First-principles data

Calculations on Pb₂ZrTiO₆ (space group Amm2) with WC yield a theoretical band gap of 2.2 eV.

With PBE, we obtain for ordered Si₂.₅Ge₀.₅N₄ (space group Pm) (+1.5% biaxial strain in the (001) plane) a theoretical band gap of 3.7 eV.

Calculations on InAlPAs (space group Pmm2) (+3% biaxial strain in the (001) plane, other dimensions held) with revPBE+D3(BJ) yield a theoretical smallest direct gap of 0.612 eV.

With PBEsol, we obtain for ordered Ta₀.₂Nb₀.₈N (space group Cm) (+3% biaxial strain in the (001) plane, other dimensions held) a DOS near EF (about ±0.2 eV) of 0.091 states/eV per atom, a strain energy of 45.99 meV per atom and a mean in-plane stress (negative in compression) of 21.88 GPa.

With LDA, we obtain for PbSi₃C₄ (space group P3m1) a mean atomic volume of 12 Å^3/atom.

With PET-OMat-S (machine-learned potential), we obtain for FeTa₂O₆ (space group P4₂/mnm) a mean atomic volume of 12 Å^3/atom. In the lab, it shows a volume of 11.58 Å³/atom (diffraction).

Calculations on Ba₂PVO₆ (space group P4/mmm) with r2SCAN yield a net magnetic moment μ of 0.2 μB per atom.

Calculations on ordered Sn₀.₅Si₀.₅O₂ (space group I4₁md) (+1.2% biaxial strain in the (001) plane) with r2SCAN yield a mean atomic volume of 10 Å^3/atom.